orthorhombic InMo2Te8Zr2 (space group Imm2), (001) in-plane biaxial strain of +1% by LAK → computed energy band gap 0.3 eV
tetragonal BiCa2O6Ta (space group I4/m), at 8 gigapascals by r2SCAN → effective mass of electrons 0.71 m0
double perovskite Gd2MgO6Ti by PBE+U → a-axis lattice constant 5.397 Å, lattice parameter b 5.662 Å, c 9.438 Å, conventional unit-cell parameter β 124.7 degrees
hcp Zn (space group P63/mmc) by MACE-MPA-0 (machine-learned potential) → VRH shear modulus G 22.26 GPa, Hill-averaged Young's modulus 58.84 GPa, stiffness matrix element C11 130.2 GPa, stiffness matrix element C12 55.50 GPa, stiffness matrix element C13 44.05 GPa, stiffness matrix element C33 44.12 GPa [experimental value: shear modulus 36 GPa (hcp, polycrystal), Young's modulus 108 GPa (298 K), C11 161 GPa (hexagonal, single crystal, 298 K, adiabatic), C12 36.4 GPa (single crystal, 300 K), C13 50.8 GPa (hexagonal, single crystal), C33 63.47 GPa (hcp, single crystal, 295 K, adiabatic)]
CuAu-ordered GaAlN2 (space group P-4m2), -1% biaxial strain in the (110) plane by PBE → lowest zone-center optical phonon frequency (negative if imaginary) 251.3 cm-1, ⟨ε_∞⟩ 5.196 [experimental value: Al0.5Ga0.5N (alloy, P63mc): electronic permittivity 4.4 (film, in the basal plane, infrared ellipsometry)]
trigonal Cu3S2Se (space group P3m1) by PBE → crystallographic density D_x 4.943 g/cm3, nearest-neighbor distance averaged over all atoms 2.279 Å, a-axis lattice constant 3.712 Å, c 18.79 Å, mean distance d_avg of the 4 nearest atoms from the Cu site 2.302 Å
Nb2SnO6 (space group P-3m1), at 4 GPa by PBEsol → cell volume per atom 11 Å^3/atom [experimental value: Nb2SnO6 (C2/c) at ambient pressure: volume 12.87 Å³/atom (diffraction)]
hexagonal GaPbTi6 (space group P-6m2) by r2SCAN+SOC (remark: doubtful) → density of states within about 0.2 eV of the Fermi energy 0.751 states/eV per atom
YScAlN3 (space group P3m1) by GW (G0W0@PBE) → computed energy band gap 1.0 eV
trigonal ordered Cd1.5Mg0.5CuO3 (space group P31m) by PET-OMat-S (machine-learned potential) → VRH shear modulus G 18.47 GPa, Hill-averaged Young's modulus 52.09 GPa, stiffness matrix element C11 119.7 GPa, stiffness matrix element C12 82.50 GPa, stiffness matrix element C13 79.67 GPa, stiffness matrix element C33 150.4 GPa
gray selenium (Se), at 6 gigapascals by PET-MAD-S 1.6+D3(BJ) (machine-learned potential) → lowest zone-center optical phonon frequency (negative if imaginary) 145.0 cm-1
tetragonal Ba2CoO6Re (space group I4/mmm), with the lattice vectors of Sr2CoReO6 by PBE → maximum atom-resolved spin moment 2.326 Bohr magnetons
Y3Al2InN6 (space group P31m) by LDA → directionally averaged hole effective mass (harmonic mean) 2.140 m0
cubic LiMoTa2 (space group Fm-3m) by PBE → density of states at the Fermi level 0.834 states/eV per atom
In4PN3 (space group P-43m) by PET-OMat-S (machine-learned potential) → formation energy 0.1 eV per atom
tetragonal NbRu2Ti (space group P4/mmm) by MACE-MPA-0 (machine-learned potential) → stiffness matrix element C44 57.52 GPa
trigonal ordered Cd0.5Zn0.5S0.75Se0.25 (space group P3m1), (0001) in-plane biaxial strain of +0.5% by r2SCAN+rVV10 → computed lowest direct band-gap energy E_dir 1.318 eV
CsCl-type AlRu by SCAN → density of states within about 0.2 eV of the Fermi energy 0.735 states/eV per atom, Fermi velocity averaged over the Fermi surface 6.004 10⁵ m/s
orthorhombic Au2NiPd2Pt3 (space group Fmm2), +2.25% biaxial (010) strain at constant perpendicular cell length by EAM (force field) → strain energy E_s 22.10 meV atom⁻¹, average in-plane stress (tensile positive) 9.745 GPa
cubic LaPb3 (space group Pm-3m) by PBE (remark: doubtful: the k-mesh, or the interpolation on it, may be too coarse) → density of states within about 0.2 eV of the Fermi energy 0.639 states/eV per atom, Fermi velocity averaged over the Fermi surface 5.196 10⁵ m/s
orthorhombic HfSi6V2 (space group C222) by r2SCAN → cell volume per atom 14 Å^3/atom
hexagonal CO2 (space group P6_222), at 3 gigapascals by HSE06 → computed lowest direct band-gap energy E_dir 8.749 eV
4H-ZnS (space group P63mc), -0.75% biaxial strain in the (0001) plane by WC → computed energy band gap 2.1 eV [experimental value: unstrained ZnS (4H, P63mc): band gap 3.85 eV]
BiSbSTe2 (space group R3m) by GW (G0W0@PBEsol) → computed lowest direct band-gap energy E_dir 0.700 eV